{"compound": "Hf2NbCN2", "space_group": "I4mm", "method": "DFT-PBEsol", "average volume per atom [Å³/atom]": 11.3}
{"compound": "KHgSb", "space_group": "P63mc, hexagonal", "method": "DFT-r2SCAN", "average volume per atom [Å³/atom]": 39.7}
{"compound": "Ga4SbAs3", "space_group": "P3m1, trigonal", "method": "GFN1-xTB (tight binding)", "average volume per atom [Å³/atom]": 25.3}
{"compound": "MgCoO2", "space_group": "Cm", "system": "+1% biaxial strain in the (100) plane", "method": "rigid-ion Morse (force field)", "average volume per atom [Å³/atom]": 12.1}
{"compound": "NaH4GaO4", "space_group": "P2/m, monoclinic", "method": "PBE+D3(BJ)", "average volume per atom [Å³/atom]": 8.9}
{"compound": "Mg2CdCaSe4", "space_group": "Cm, monoclinic", "method": "SevenNet-0 (machine-learned potential)", "average volume per atom [Å³/atom]": 29.8}
{"compound": "LiTl2Bi3Se6", "space_group": "C2/m, monoclinic", "system": "+0.75% (010) biaxial strain", "method": "DFT-PBE", "average volume per atom [Å³/atom]": 29.2}
{"compound": "HfTiN2", "space_group": "C2, monoclinic", "method": "DFT-PBEsol", "average volume per atom [Å³/atom]": 10.4}
{"compound": "CrMoO6", "space_group": "P21/m, monoclinic", "method": "rev-vdW-DF2", "average volume per atom [Å³/atom]": 12.3}
{"compound": "half-Heusler titanium cobalt antimonide", "system": "uniaxial strain ε = +2.4% along [110]", "method": "DFT-r2SCAN", "average volume per atom [Å³/atom]": 16.9}
{"compound": "WTiO4", "space_group": "Pmn21, orthorhombic", "method": "DFT-PBEsol", "average volume per atom [Å³/atom]": 10.8}
{"compound": "Mg2GeSiN4", "space_group": "I-4, tetragonal", "system": "at 10 GPa", "method": "DFT-PBE", "average volume per atom [Å³/atom]": 10.9}
{"compound": "HfSn3O8", "space_group": "P-42m, tetragonal", "method": "DFT-PBEsol", "average volume per atom [Å³/atom]": 11.3}
{"compound": "hafnium zirconate (HfZrO4)", "space_group": "P-4m2, tetragonal", "method": "DFT (LDA)", "average volume per atom [Å³/atom]": 10.6}
{"compound": "CaCd2As2", "space_group": "P-3m1, trigonal", "method": "revPBE", "average volume per atom [Å³/atom]": 25.5, "observed": "volume 23.99 Å³/atom (diffraction)"}
{"compound": "GaAlP2", "space_group": "R3m, rhombohedral", "method": "GFN1-xTB (tight binding)", "average volume per atom [Å³/atom]": 21.9}